{"compound": "NbO2", "space_group": "Immm, No. 71", "method": "r²SCAN", "density [g/cc]": 5.20, "energy above the convex hull of competing phases [meV per atom]": 36, "E_coh [eV/atom]": 6.79, "experiment": "NbO2 (tetragonal, I41/a): density 5.9 g/cm³ (theoretical density), cohesive energy 6.9272 eV per atom (0 K)"}
{"compound": "AgRuLaP2", "space_group": "P4/nmm, No. 129", "system": "nonmagnetic calculation", "method": "r²SCAN", "K0 [GPa]": 95}
{"compound": "orthorhombic TiCaO3", "space_group": "Pnma, No. 62", "method": "r2SCAN+U", "calculated minimum direct energy gap [eV]": 3.00, "experiment": "smallest direct gap 3.5 eV (orthorhombic perovskite, Gamma-Gamma, approximate)"}
{"compound": "Co4Fe3Ti", "space_group": "Im-3m, No. 229", "method": "r²SCAN", "maximum on-site magnetic moment [μ_B]": 3.08, "spontaneous magnetization [T]": 1.81, "magnitude of the spin polarisation P at the Fermi energy [%]": 63}
{"compound": "VNBr2", "space_group": "Cmc21", "system": "no spin", "method": "r2SCAN+rVV10", "formation energy from the elements [eV/atom]": -0.8}
{"compound": "Mn6Na5Sb4As2", "space_group": "I4/mmm, No. 139", "method": "GGA-PBE", "formation energy from the elements [eV/atom]": -0.2}
{"compound": "MnNi2Pt", "space_group": "P4/mmm", "method": "r²SCAN", "density [g/cc]": 12.15, "E_coh [eV/atom]": 4.91, "DOS at EF [per eV per atom]": 0.47}
{"compound": "GaCuPt", "space_group": "Imm2, No. 44", "method": "r²SCAN", "average volume per atom [A^3/atom]": 14}
{"compound": "CdBaOS", "space_group": "P63mc, No. 186", "method": "r²SCAN", "formation energy from the elements [eV/atom]": -1.9}
{"compound": "YAlB2O6", "space_group": "R-3, No. 148", "method": "r²SCAN", "average volume per atom [A^3/atom]": 10}
{"compound": "beta-Fe2O5P", "method": "HSE", "maximum on-site magnetic moment [μ_B]": 3.89, "spontaneous magnetization [T]": 0.03, "energy of the lowest non-ferromagnetic order relative to the ferromagnetic state [meV per magnetic atom]": -52, "experiment": "Fe2O5P (Pnma): ordered moment 4.22 μB (for Fe, the larger of two iron sites, at 12.1 K)"}
{"compound": "EuSO4", "space_group": "Cmcm", "method": "r2SCAN+U, with Eu²⁺ and U = 5 eV", "bottom of the unoccupied 4f states (r2SCAN+U) [eV]": 13.5, "r2SCAN+U energy of the highest occupied 4f state [eV]": 2.6}
{"compound": "GaTlCs2H6", "space_group": "Fm-3m, No. 225", "method": "r²SCAN", "average volume per atom [A^3/atom]": 17}
{"compound": "Ni2MnSe3", "space_group": "P63/mcm", "method": "r2SCAN+rVV10", "density [g/cc]": 6.62, "energy above the convex hull of competing phases [meV per atom]": 29, "E_coh [eV/atom]": 4.09}
{"compound": "β-SnNa", "method": "r²SCAN", "formation energy from the elements [eV/atom]": -0.3, "experiment": "formation enthalpy -46.02 kJ/mol, or -0.2385 eV/atom (298 K, acid solution calorimetry)"}
{"compound": "Zn2Cs4TeS3", "space_group": "Pmc21, No. 26", "method": "HSEsol", "formation energy from the elements [eV/atom]": -1.1}
{"compound": "ilmenite-type ZnGeO3", "method": "HSE", "calculated minimum direct energy gap [eV]": 4.64, "density [g/cc]": 6.25, "energy above the convex hull of competing phases [meV per atom]": 37}
{"compound": "ErKS2", "space_group": "R-3m, No. 166", "method": "r2SCAN+rVV10", "average volume per atom [A^3/atom]": 25, "experiment": "volume 25.17 Å³/atom (296 K, diffraction)"}
{"compound": "PdHgF6", "space_group": "R-3, No. 148", "method": "r²SCAN", "formation energy from the elements [eV/atom]": -1.5}
{"compound": "Ga2NaH7", "space_group": "R-3, No. 148", "method": "r²SCAN", "magnetization M [μ_B/atom]": 0.0}
{"compound": "MgCs2H4", "space_group": "I4/mmm, No. 139", "method": "r²SCAN", "density [g/cc]": 2.62, "energy above the convex hull of competing phases [meV per atom]": 146, "E_coh [eV/atom]": 1.96}
{"compound": "ζ-Ta4C3", "space_group": "R-3m, No. 166", "method": "r²SCAN", "average volume per atom [A^3/atom]": 12}
{"compound": "FeKSiO4", "space_group": "I-4, No. 82", "method": "r2SCAN+U", "calculated electronic band gap [eV]": 3.5}
{"compound": "Ba2CdB2O6", "space_group": "R-3m, No. 166", "method": "r²SCAN", "formation energy from the elements [eV/atom]": -2.7}
{"compound": "AuNa3O2", "space_group": "Fmmm, No. 69", "method": "r²SCAN", "calculated minimum direct energy gap [eV]": 1.69}
{"compound": "Na4CuO4", "space_group": "Cmcm", "method": "r2SCAN+rVV10", "formation energy from the elements [eV/atom]": -1.1}
{"compound": "V4KC2O2", "space_group": "P-3m1, No. 164", "method": "r²SCAN", "average volume per atom [A^3/atom]": 11}
{"compound": "ThSb2", "space_group": "P4/nmm, No. 129", "method": "GGA-PBE", "average volume per atom [A^3/atom]": 30, "experiment": "volume 28.97 Å³/atom (diffraction)"}
{"compound": "Co2CeB2N", "space_group": "I4/mmm, No. 139", "method": "r²SCAN", "maximum on-site magnetic moment [μ_B]": 0.58, "spontaneous magnetization [T]": 0.13, "magnitude of the spin polarisation P at the Fermi energy [%]": 63, "energy of the lowest non-ferromagnetic order relative to the ferromagnetic state [meV per magnetic atom]": 17}
{"compound": "NbB12", "space_group": "Fm-3m, No. 225", "method": "GGA-PBE", "formation energy from the elements [eV/atom]": 0.0}
{"compound": "BaSrCe2O6", "space_group": "P21/m", "method": "r²SCAN", "magnetization M [μ_B/atom]": 0.0}
{"compound": "FeSbO4", "space_group": "I41md, No. 109", "system": "transition: Néel", "method": "r²SCAN", "energy of the spin-disordered state relative to the magnetically ordered state [meV per spin]": 58, "proportion of spin magnitude preserved under magnetic disorder [%]": 101, "pressure change on spin disordering [GPa]": 0.4}